In the lab, Bi3O2S3 (I4/mmm) shows a volume of 20.31 Å³/atom (diffraction).
Task: estimate the r2SCAN+rVV10 result for tetragonal Bi3O2S3 (I4/mmm).
Answer: volume 21 Å³/atom

Q: What does Meep, on r2SCAN+rVV10 with the gap of HSE06 give for monoclinic ScSbS3 (P2_1/m)?
A: The wire-grid extinction ratio at 193 nm is 21.8 dB and the wire-grid transmittance at 193 nm is 34 %.

Task: estimate the r2SCAN meta-GGA result for hexagonal Nb2Zr3Ge3 (P6_3/mcm).
Answer: phonon-limited resistivity at 300 K 62 μΩ cm

Task: estimate the HSE06+D3 result for orthorhombic silicon monoselenide (Cmc2_1) (temperature: 300).
Answer: lattice thermal conductivity along c at 300 K by the Boltzmann equation in HSE06 14.59 W/(m K)